With r²SCAN, we obtain for AlIr2Ti [P4/mmm] a cell volume per atom of 14.3 Å^3/atom.
Calculations on AgK5S3 [P-62m] (+1.5% biaxial strain in the (0001) plane, other dimensions held) with PBE yield an average nearest-neighbor distance ⟨d_NN⟩ of 2.920 Å, a d_min(S–first shell) of 2.543 Å and a first-shell S bond distance (max.) of 2.543 Å.
Calculations on AlGaN2 [P3m1] (+1% biaxial strain in the (0001) plane) with GW (G₀W₀@PBE) yield a theoretical direct band gap of 4.219 eV.
With LDA, we obtain for ZrHfSe4 [P-3m1] (remark: doubtful: the gap is so narrow that the bands may be crossed or inverted) a theoretical direct band gap of 0.927 eV.
Calculations on alpha′-Ga2S3 [Cc] with PBE (remark: without LO-TO splitting) yield a maximum zone-center phonon frequency (no LO-TO splitting) of 384 cm⁻¹. In experiments on Ga2S3 (Cc), the highest zone-centre phonon is 411 cm⁻¹ (powder, infrared spectroscopy).
Calculations on paraelectric Ta2Bi2SrO9 [I4/mmm] with PET-OMat-S (machine-learned potential) yield a cell volume per atom of 13.9 Å^3/atom. Measurements on Ta2Bi2SrO9 (I4/mmm) find a volume of 13.85 Å³/atom (diffraction).
With PBE, we obtain for Ga5AlN6 [Cm] (+1.5% biaxial strain in the (001) plane) a directional harmonic mean hole mass ⟨1/m_h*⟩⁻¹ of 0.440 m_e, an E_strained − E_unstrained of 5.251 meV/atom and an average in-plane stress (tensile positive) of 4.871 GPa.
With MACE-MPA-0 (machine-learned potential), we obtain for Gd2S3-type Sc2O3 a cell volume per atom of 10.6 Å^3/atom. Measurements on Sc2O3 (Ia-3) find a volume of 11.92 Å³/atom (diffraction).
Calculations on CdMgV4O8 [F-43m] with LDA yield an electronic density of states near the Fermi level (within about 0.4 eV) of 0.519 states/eV per atom, a spin polarisation in the vicinity of the Fermi level of 9.53 % and a maximum local spin moment of 0.467 μB.
With PET-MAD-S 1.6 (machine-learned potential), we obtain for ZrZnCu2Se4 [I-42m] a Hill shear modulus of 12.93 GPa, an E_Hill of 36.41 GPa, an elastic constant C11 of 75.72 GPa, an elastic constant C12 of 67.53 GPa, an elastic constant C13 of 57.06 GPa and an elastic constant C33 of 76.32 GPa.
With LDA, we obtain for VMoCo2Sb4 [P-6m2] an electronic density of states near the Fermi level (within about 0.2 eV) of 0.677 states/eV per atom.
With MACE-MPA-0 (machine-learned potential), we obtain for Ti2ZrHf2N5 [R-3m] (+1.5% uniaxial strain along [0001]) a cell volume per atom of 11.0 Å^3/atom.
With WC, we obtain for cassiterite (SnO2) an E_f of -1.70 eV/atom. In the lab, it shows a formation enthalpy of -138.8 kcal/mol (rutile).
Calculations on cubic perovskite MgKF3 with GW (G₀W₀@PBE) yield a theoretical E_gap of 11.09 eV.
With r²SCAN, we obtain for Al5Rh4Ir [P4/m] (remark: doubtful: it includes the strain energy of another functional's geometry) an E_f of -1.15 eV/atom.
Calculations on GeO2 [P41212] (at 4 GPa) with PBEsol yield a cell volume per atom of 12.6 Å^3/atom. Measurements on GeO2 (P42/mnm) at ambient pressure find a volume of 9.26 Å³/atom (diffraction).
With PBEsol, we obtain for AlGaNAs [P3m1] (+4.5% uniaxial strain along [1-100], other dimensions held) an electronic density of states near the Fermi level (within about 0.2 eV) of 0.134 states/eV per atom and a uniaxial stress (tension positive) of 4.635 GPa.
Calculations on Al2PSb [P4/mmm] (at 1.5 GPa) with PBE yield a cell volume per atom of 19.9 Å^3/atom.
With PBEsol, we obtain for orthorhombic TiBaO3 (-1% biaxial strain in the (010) plane) a cell volume per atom of 12.6 Å^3/atom. As measured, unstrained TiBaO3 (Amm2) has a volume of 12.87 Å³/atom (diffraction).
With GW (G₀W₀@PBE), we obtain for monoclinic NaOH (+2% biaxial strain in the (001) plane) a theoretical direct band gap of 5.818 eV.
Calculations on HfZrCN [R3m] with SevenNet-0 (machine-learned potential) yield a cell volume per atom of 12.5 Å^3/atom.
With vdW-DF, we obtain for fergusonite NbYO4 [C2/c] (remark: doubtful) an electron effective mass m* of 2.09 m_e.
With PBE, we obtain for cubic antiperovskite Li3OCl (+1.5% biaxial strain in the (111) plane) a cell volume per atom of 12.3 Å^3/atom.
With SevenNet-l3i5 (machine-learned potential), we obtain for BiCuO2 [P4mm] a B_0 of 49 GPa.